## MgNiTe4 (P21/c), (001) surface, 6.7 Å film
PET-OMat-S (machine-learned potential) results
surface energy per unit area: 0.1 J m⁻²

## C54 titanium disilicide, (001)-oriented surface, 10.7 Å thin film
DFT (PBE) results
E_vac − EF: 3.7 eV
observed: TiSi2 (Fddd): work function 3.95 eV

## rhombohedral ScNbPS2 (#160), 2D sheet, 1 ML
DFT (PBE) results
density of states within about 0.2 eV of the Fermi energy: 0.431 states/eV per atom

## Ni8TiGeSi6 (R3)
DFT (PBEsol) results
density of states within about 0.4 eV of the Fermi energy: 0.466 states/eV per atom
formation energy referenced to the R3 phases of Ni4GeSi3 and Ni4TiSi3: -22.76 meV per atom

## orthorhombic SbNbTe4 (#31)
DFT-LDA results
remark: doubtful: it includes the strain energy of another functional's geometry
ΔHf: -0.1 eV atom⁻¹

## t-tellurium, neutral tellurium vacancy, 27-site supercell
PBE+D3(BJ) results
mean outward relaxation of the nearest neighbours around the defect: -0.217 Å
greatest distance moved by any host atom: 0.226 Å

## perovskite magnesium metagermanate
HSE06@PBE results
theoretical smallest direct gap: 4.596 eV
observed: MgGeO3 (Pbca): optical gap 5.68 eV (polycrystal, 295 K, diffuse reflectance)

## CsPbI2Br perovskite (#123)
DFT (PBE) results
mh* (harmonic average over directions): 0.163 mₑ

## orthorhombic ordered TaAs0.5P0.5 (#44), neutral phosphorus-on-arsenic antisite defect, 36-atom cell, μi = μi(pure element)
DFT (PBE) results
remark: doubtful: it includes the strain energy of another functional's geometry
formation enthalpy: -1.0 eV

## orthorhombic TiPdSi2 (#26), (010)-oriented surface, 4.8 Å thin film
AM05 results
electron affinity (EA): 4.4 eV

## B1 barium telluride, (110)-oriented surface, 9.8 Å thin film
MACE-MPA-0 (machine-learned potential) results
surface energy per unit area: 0.5 J m⁻²

## orthorhombic NaSn2 (#69), (100)-oriented surface, 9.3 Å thin film
DFT (PBEsol) results
remark: doubtful
density of states within about 0.2 eV of the Fermi energy: 0.470 states/eV per atom

## KPb (P4/mmm)
DFT (PBEsol) results
density: 6.061 g/cm3
mean distance to the closest neighbouring atom: 3.434 Å
mean nearest-neighbour (NN) distance of potassium for a coordination number of 12: 3.646 Å
mean nearest-neighbour (NN) distance of lead for a coordination number of 12: 3.646 Å

## ordered W0.5Mo0.5Te2, 2D sheet
HSE06@PBE results
electron affinity (EA): 3.3 eV

## zircon-type ScAsO4 (I41/amd)
optB88-vdW results
theoretical Eg: 3.1 eV

## orthorhombic ordered NbAs0.5P0.5 (#25), (100)-oriented surface, 15.2 Å thin film
PET-OMAD-S (machine-learned potential) results
surface energy per unit area: 2.4 J m⁻²

## orthorhombic HfZr2MoB8 (#47), neutral boron vacancy defect (site 1 of 2), 24-site supercell
RPBE results
density of states within about 0.4 eV of the Fermi energy: 0.189 states/eV per atom

## orthorhombic CsO (cesium peroxide) (#71), (010)-oriented surface, 12.7 Å thin film
HSE06@PBE results
theoretical Eg: 2.6 eV

## monoclinic MgPb4SnS6 (#10)
SevenNet-l3i5 (machine-learned potential) results
GH: 25.14 GPa
VRH-averaged elastic modulus E: 65.46 GPa
Hill-averaged Poisson ratio: 0.302
aggregate compressional wave velocity VP: 3.726 km s⁻¹
transverse elastic wave velocity in the polycrystal: 1.984 km s⁻¹
Debye temperature (elastic): 225.0 K

## Zr3TiN4 (P4/mmm), Cl substituting for N (next to 1 Ti and 5 Zr), 1 in 16
DFT (PBEsol) results
ΔE_sub: 4.3 eV

## monoclinic YSc2Al2N5 (#12), neutral interstitial hydrogen atom, 30-site supercell
DFT (PBE) results
remark: doubtful
cell spin magnetic moment: 0.990 μ_B

## Ta3NbBi4 (C2)
DFT (PBEsol) results
volume: 23 Å3/atom

## ordered W0.5Mo0.5Si2, (100) slab, thickness ≈ 8 Å, indexed as {001} in the underlying tetragonal cell, As substituted for the outermost Si
DFT (PBE) results
E_vac − EF: 4.8 eV

## rhombohedral GeSb2Te4 (GST124) (#160), 2D sheet, 1 ML
rev-vdW-DF2 results
mean distance to the closest neighbouring atom: 2.972 Å
thickness d from the bottommost to the topmost atom: 11.13 Å
a-axis lattice constant: 4.231 Å

## orthorhombic WHf3Se8 (#25), selenium-site sulfur (site 2 of 4), site fraction 1/16
optB88-vdW results
remark: doubtful: it includes the strain energy of another functional's geometry
ΔE_sub: -0.7 eV

## rhombohedral YScAl2O6 (#146)
r2SCAN+rVV10 results
conduction-band effective mass: 0.85 mₑ

## zinc-blende SiGe (F-43m), (110) surface, 15.9 Å film, hydrogen-capped
HSE06@PBE results
theoretical Eg: 1.5 eV
observed: Si0.5Ge0.5 (alloy, amorphous): optical gap 1.43 eV (film, hydrogenated a-Si,Ge:H, about 50 at.% Ge, magnetron sputtered, Tauc plot)

## trigonal Sn3N4 (tin nitride) (#159), tin-site gallium (site 1 of 2), site fraction 1/12
DFT (PBEsol) results
remark: doubtful
theoretical largest energy gap near the Fermi level: 0.410 eV
observed: undoped Sn3N4 (γ, spinel, Fd-3m): band gap 1.55 eV

## CaCdBr4, 2D sheet
HSE06 hybrid DFT results
theoretical Eg: 4.6 eV

## Heusler MnNi2Ge (Fm-3m), (110) surface, 4.0 Å film
DFT (PBEsol) results
E_vac − EF: 4.4 eV

## trigonal WTiN2 (#164), (10-10)-oriented surface, 9.9 Å thin film
RPBE results
E_vac − EF: 3.7 eV

## orthorhombic Fe3Co2 (#69)
DFT (PBEsol) results
remark: doubtful
ΔHf: 0.2 eV atom⁻¹